Formula  Space group  Case  Theory  Result  measured
MnFrF₃  Pm-3m  Cu-on-Mn substitution, 1 in 6  HSE06  calculated widest gap near the Fermi level 2.325 eV; calculated gap between filled and empty levels 2.325 eV; net spin moment of the cell 4 μB; largest spin moment on one atom 4.524 μB  -
AlGa₅P₂As₄  P3m1  C-on-P substitution (site 2 of 2), 1 in 8  r²SCAN+D3(BJ)  calculated widest gap near the Fermi level 1.071 eV; calculated gap between filled and empty levels 0.000 eV  -
ReCs₃O₄  Imm2  Ru-on-Re substitution, 1 in 4  r²SCAN+rVV10  calculated widest gap near the Fermi level 0.675 eV; calculated gap between filled and empty levels 0.675 eV  -
hexagonal LiO  -  Au-on-Li substitution (site 2 of 2), 25% Au  AM05  calculated widest gap near the Fermi level 0.762 eV; calculated gap between filled and empty levels 0.762 eV  undoped LiO (P63/mmc): optical gap 3.0 eV (powder, 295 K, UV/Vis diffuse reflectance)
LuSi2NbO8  I-4  Sb substituting for Si (site 2 of 2), 1 in 8  HSE06  calculated widest gap near the Fermi level 3.432 eV; calculated gap between filled and empty levels 0.000 eV; net spin moment of the cell 1 μB; largest spin moment on one atom 0.199 μB  -
AlGa₂BN₄  P-42m  In-on-B substitution, 1 in 4  PBEsol  calculated widest gap near the Fermi level 2.370 eV; calculated gap between filled and empty levels 2.370 eV  -
Fe₂CaBa₃O₉  P-3m1  -  HSE06  calculated widest gap near the Fermi level 2.138 eV; calculated gap between filled and empty levels 2.138 eV; largest spin moment on one atom 2.739 μB  -
SiO2  P1  neutral C interstitial, 24-atom cell  PBEsol  calculated widest gap near the Fermi level 2.635 eV; calculated gap between filled and empty levels 1.656 eV  undoped SiO2 (quartz, P3121): band gap 9.0 eV (approximate)
SrBaSbI  R3m  -  HSE06  calculated widest gap near the Fermi level 1.611 eV; calculated gap between filled and empty levels 1.611 eV  -
Bi₂Mn₂Ca  P-3m1  -  LC-ωPBE  calculated widest gap near the Fermi level 4.769 eV; calculated gap between filled and empty levels 4.769 eV; largest spin moment on one atom 4.638 μB  ordered moment 3.85 μB (for Mn, at 5 K, by neutron diffraction, on a powder)
Al₃InAs₃Sb  Pm  Zn-on-Al substitution (next to 4 As), 1 in 12  HSE06  calculated widest gap near the Fermi level 1.379 eV; calculated gap between filled and empty levels 0.000 eV  -
ordered InSe₀.₅S₀.₅  Imm2  -  LDA  calculated widest gap near the Fermi level 0.392 eV; calculated gap between filled and empty levels 0.392 eV  -